Calculated properties

crystal & symmetry & functional & volume [Å³/atom] & observed \\
\hline
La2CrO6 & C2/c & r²SCAN & 14.2 & volume 14.26 Å³/atom (diffraction) \\
M-Nb₂O₅ & I4/mmm & r²SCAN & 14.2 & volume 14.29 Å³/atom (diffraction) \\
Cs2ZnHfS4 & Fddd & r²SCAN+rVV10 & 31.5 & - \\
magnesium mercury beryllium fluoride (Mg₃Hg₂Be₅F₂₀) & Fddd & r²SCAN & 10.7 & - \\
NbKrF₇ & P2₁/c & r²SCAN+rVV10 & 15.9 & - \\
KCuZrSe3 & Cmcm & HSE06 & 24.6 & - \\
HfNd₂BO₂N₃ & Pnma & r²SCAN & 12.8 & - \\
potassium barium hafnium nitride (KBa₄Hf₅N₁₀) & P4/n & r²SCAN & 17.9 & - \\
Ti₂O₂N & P-3m1 & r²SCAN & 10.8 & - \\
yttrium rhodium tungsten oxide (YRhWO₆) & Pna2₁ & r²SCAN & 11.7 & - \\
tin germanide (Sn₅Ge) & P4₂/n & r²SCAN & 34.1 & - \\
Nb₂Ti₂HfC₄As & R-3m & r²SCAN & 12.3 & - \\
As₆O₄Se₅ & Pmn2₁ & r²SCAN+rVV10 & 23.1 & - \\
Nb3VCo2Ni2Sn4 & Cmm2 & r²SCAN & 17.4 & - \\
Cr5Si & Cmmm & PBEsol & 11.2 & - \\
Ba₃SrO₈ & R-3 & r²SCAN+rVV10 & 17.8 & - \\